{"formula": "W2Mo2Se3STe4", "case": "sheet", "xc": "PBE", "remark": "doubtful", "directional harmonic mean hole mass ⟨1/mh*⟩⁻¹ [m_0]": 0.724}
{"formula": "LiFeP (lithium iron phosphide)", "sg": "P4/nmm", "case": "uniaxial strain ε = -1.5% along [001]", "xc": "LDA", "volume [Å³ per atom]": 12.4}
{"formula": "ZrCr₃N₄ (zirconium chromium nitride)", "sg": "Cmmm", "xc": "PBE", "remark": "not the ground state", "theoretical density [g/cm3]": 6.393, "mean nearest-neighbor separation [Å]": 2.103, "lattice parameter a [Å]": 5.992, "unit-cell parameter b [Å]": 8.550, "c lattice constant [Å]": 3.075, "mean distance between the chromium site and the 6 closest atoms [Å]": 2.121}
{"formula": "wurtzite BP", "sg": "P63mc", "xc": "LDA", "B0 [GPa]": 177, "expt.": "BP (zinc blende, F-43m): bulk modulus = 174 GPa (powder, 300 K, XRD in diamond anvil cell)"}